DFT results

tetragonal Zr$_{3}$In in I4/mmm, no. 139 | r2SCAN | net magnetization 0.00 Bohr magnetons per atom
triclinic Cu$_{5}$GaGe$_{5}$BO$_{18}$ in P1, no. 1 | r2SCAN+U | net magnetization 0.00 Bohr magnetons per atom
orthorhombic Al$_{7}$CrTa$_{16}$O$_{48}$ in Cmmm, no. 65 | r2SCAN | net magnetization 0.00 Bohr magnetons per atom
La3Cu3Bi4 in I-43d | r2SCANh | net magnetization 0.00 Bohr magnetons per atom
hexagonal LiPb$_{3}$SiSe$_{4}$Br$_{3}$ in P6$_{3}$, no. 173 | HSE06 | net magnetization 0.00 Bohr magnetons per atom
rhombohedral K$_{2}$Th$_{5}$Sb$_{6}$ in R-3m, no. 166 | r2SCAN+rVV10 | net magnetization 0.00 Bohr magnetons per atom
monoclinic gallium ferrite (FeGaO$_{3}$) in C2/m, no. 12 | r2SCAN+U | net magnetization 0.00 Bohr magnetons per atom; vs expt.: FeGaO3 (orthorhombic Pc2_1n, Pna21): saturation moment per atom 0.09 μB (ceramic, 5 K, vibrating sample magnetometry)
BaNi9Al10 in P3m1 | r2SCAN | net magnetization 0.00 Bohr magnetons per atom